C12H20CoN2O12 (C2/m): theory against experiment

Volume. Calculations give 9.2 Å³/atom with rVV10 and 8.854 Å³/atom with r2SCAN+rVV10. Experiment gives 9.18 Å³/atom (293 K, diffraction).